Compound  Space group  Case  Method  Remark  Result  experimental value
Ni2PtF8  C2/m  -  PBEsol+SOC  not the ground state  magnetic moment 0.36 Bohr magnetons per atom  -
Al2Co2Mo3Pt  Pm  neutral aluminum-on-platinum antisite (Al_Pt), 32-site supercell  DFT-PBEsol  -  D(E) averaged from about 0.4 eV below to about 0.4 eV above EF 0.944 states/eV per atom; spin polarisation in the vicinity of the Fermi level -1.02 %; net magnetic moment of the simulation cell (spin only) 0.339 μ_B; largest atomic spin magnetic moment 0.160 μ_B  -
Sc6RuP2  P-62m  (10-10) surface, 12.4 Å film  DFT-HSE06  -  calculated E_gap 0.00 eV  -
MnO6Sb2  P-31m  -  DFT-HSE06  -  cell length a 5.205 Å; c-axis lattice parameter 4.687 Å  a = 5.207, c = 4.663 Å (298 K, diffraction)